DFT results

We ran PBEsol on monoclinic GeSi₆C [Pm] and found that its density of states N(E) averaged over approximately EF ± 0.2 eV is 0.104 states/eV per atom.
We ran PET-OMAD-S (machine-learned potential) on hexagonal WN [P6₃mc] (shear strain of +3% between the [0001] and [11̄00] directions) and found that its energy difference ΔE with respect to the unstrained lattice is 2.902 meV/atom and its shear stress component is 3.073 GPa.
When MnAl2B6 [C2/m] is calculated with MACE-MPA-0 (machine-learned potential), the volume per atom is 8.1 A^3/atom.
When orthorhombic WTi [Cmmm] (uniaxial strain ε = +3.6% along [001]) is calculated with PBE, the lowest optical-branch frequency at the BZ center (negative for an imaginary mode) is 137.5 cm^-1.
We ran PBE on a nanosheet of GeSe (biaxially strained in plane by +3%) and found that its IP is 4.95 eV.
We ran PBE on KLiTaNbO6 [R3] and found that its electron effective mass m* is 0.99 mₑ.
When BiI [Fm-3m] is calculated with PBE+D3(BJ), the density of states N(E) averaged over approximately EF ± 0.2 eV is 0.839 states/eV per atom, the Fermi velocity averaged over the Fermi surface is 10.41 10⁵ m/s and the relative total energy (C2/m phase taken as zero) is 541.9 meV/atom.
When InGa7Se7S [P3m1] (+1.5% shear strain between [1-100] and [0001]) is calculated with LDA, the electron effective mass m* is 0.11 mₑ.
We ran PBE on beta-NaS (uniaxial strain ε = -0.5% along [0001]) (remark: without LO-TO splitting) and found that its highest optical phonon frequency at Γ is 434 cm^-1. Experimentally, unstrained NaS (P63/mmc) has a highest zone-centre phonon of 450 cm⁻¹ (powder, Raman).
We ran LDA on tetragonal AgGeAs [P4₂/mmc] (remark: doubtful: it includes the strain energy of another functional's geometry) and found that its enthalpy of formation is 0.40 eV/atom.
We ran PET-OMAD-S (machine-learned potential) on TiWO5 [Pmc21] and found that its volume per atom is 15.8 A^3/atom.
We ran PET-OMat-S (machine-learned potential) on Sc5In2N7 [R-3m] and found that its compression modulus is 186 GPa.